Calculated properties

Formula	Space group	Case	Method	Remark	Result	experiment
trigonal TiW2S2Se4	#156	-	rev-vdW-DF2	-	volume 21 Å³ per atom	-
trigonal RhTeBr	#156	-	r2SCAN+rVV10	-	shear modulus (Hill average) 16.45 GPa; Young's modulus (Hill average) 42.40 GPa; elastic constant C11 101.3 GPa; elastic constant C12 35.28 GPa; elastic constant C13 17.12 GPa	-
Hf4Pt4TlInSb2	I-4	-	r2SCAN	-	hole mass (harmonic mean over directions) 0.386 m_e; median energy of the optical transitions 3.425 eV	-
rhombohedral lanthanum orthoferrite	-	uniaxial strain ∥ [11-20]: +1%	PBEsol	doubtful: the cells may differ in a second way, such as a distortion that only some of them made, so their differences needn't come from the stated change	net moment 0.6 μB per atom	unstrained LaFeO3 (orthorhombic perovskite, Pnma): saturation moment per atom = 0.0088 μB (single crystal, in a saturating field, weak ferromagnetic moment of canted antiferromagnet, bulk)
cubic ZrO2	Fm-3m	-	GW (G0W0@PBE)	-	calculated smallest direct gap 5.241 eV	ZrO2 (monoclinic, P21/c): smallest direct gap = 5.3 eV (electron energy loss spectroscopy)
TiNb2Mn3	P4/mmm	+3.6% uniaxial strain along [001]	LDA	-	net moment 0.0 μB per atom	-
cubic PtCuGaAl	#216	-	PBEsol	-	density of states within about 0.2 eV of the Fermi level 0.237 states/eV per atom; mean Fermi velocity 10.72 10⁵ m/s	-
tetragonal Sr3ZnS4	#123	-	LDA	-	mean electron mass 0.25 electron masses	-
rhombohedral Ir4P4Se3S	#146	-	PET-OMat-S (machine-learned potential)	-	energy of formation -0.7 eV per atom	-
alpha-boron trioxide	#152	initialized in the P31 phase	PBEsol	-	volume 9 Å³ per atom	volume = 9.05 Å³/atom (diffraction)
BaSrGa2F10	Imm2	-	HSE06	-	calculated band gap 7.4 eV	-
orthorhombic BaSrAl4Ge4	#65	-	PET-OMat-S (machine-learned potential)	doubtful: it relaxed to a cell whose proportions differ from the given one's by over 8%	volume 23 Å³ per atom	-
orthorhombic TlPbI3 (thallium lead iodide)	#63	+3.6% equibiaxial strain in (001), other strain components zero	HSE06@PBE	-	calculated smallest direct gap 2.800 eV	unstrained TlPbI3 (Cmcm): band gap = 2.25 eV (single crystal)
rhombohedral NaBiTi2O6 (bismuth sodium titanate)	#146	+2.4% equibiaxial strain in (0001), other strain components zero	mBJ	-	calculated band gap 3.4 eV	unstrained NaBiTi2O6 (alloy, R3c): band gap = 3.26 eV (diffuse reflectance)
monoclinic BaSr2Zn3O6	#5	-	PBEsol	-	volume 15 Å³ per atom	-
hexagonal BaS (barium sulphide)	#194	-	r2SCAN	-	calculated smallest direct gap 2.575 eV	BaS (phase not stated): smallest direct gap = 3.94 eV (2 K, at X)
orthorhombic Ga2AlPAs2	#44	-2% (010) biaxial strain	PBEsol	-	volume 21 Å³ per atom	-
WMo3TiC5	Amm2	-	r2SCAN	-	energy of formation -0.2 eV per atom	-
monoclinic Na3Mn2BiO6	#5	+2.25% (001) biaxial strain	r2SCAN	-	net moment 0.0 μB per atom	-
hcp Al	P63/mmc	+0.8% uniaxial strain along [0001]	r2SCAN+D3(BJ)	-	density of states within about 0.2 eV of the Fermi level 0.384 states/eV per atom; mean Fermi velocity 15.06 10⁵ m/s	-
tetragonal Bi3S3Se2	#139	-	rev-vdW-DF2	-	density of states within about 0.4 eV of the Fermi level 0.483 states/eV per atom	-
tetragonal RuPt4Ni3	#139	-	HSE06	doubtful	energy of formation -0.2 eV per atom	-
rhombohedral SrSiF6 (strontium fluorosilicate)	#148	-	HSE06	doubtful: it relaxed to a cell whose proportions differ from the given one's by over 8%	calculated smallest direct gap 9.538 eV; median energy of the optical transitions 20.46 eV	-
tetragonal MnFe2PdNi2	#99	-	PBEsol+DMFT	-	largest lasting moment of a d shell in the paramagnet 3.631 μB; largest instantaneous moment of a d shell 3.766 μB	-
epsilon-titanium monoxide	-	-	PBEsol	-	energy of formation -2.7 eV per atom	TiO (phase not stated): formation enthalpy = -542.7 kJ/mol (298.15 K)
rhombohedral KNaBa2Br6	#146	-	HSE06	-	energy of formation -2.2 eV per atom	-
tetragonal LaRu2GeSi	#107	+2.25% (001) biaxial strain	PET-MAD-S 1.6 (machine-learned potential)	-	volume 19 Å³ per atom	-
orthorhombic Ag9Li	#47	at the lattice parameters of Ag9Cu	r2SCAN	doubtful: the k-mesh, or the interpolation on it, may be too coarse	density of states within about 0.2 eV of the Fermi level 0.249 states/eV per atom	-
tetragonal Sr2TeSe2	#139	P = 4 GPa	HSE06	-	volume 28 Å³ per atom	-
tetragonal Y2Pt4ZnAl3	#115	-	SevenNet-0 (machine-learned potential)	-	lowest optical phonon at the zone centre (negative if imaginary) 39.25 cm⁻¹	-
RuGe	P6/mmm	on the lattice of FeGe	r2SCAN	-	mean distance to the nearest neighbour 2.498 Å; mean distance from the Ru site to its 10 nearest neighbours 2.500 Å	-
trigonal TaTi2SiC4	#156	-4.5% equibiaxial strain in (10-10), other strain components zero	r2SCAN	-	mean distance to the nearest neighbour 1.921 Å; shortest distance from C to its first shell of neighbours 1.824 Å; longest distance from C to its first shell of neighbours 2.070 Å	-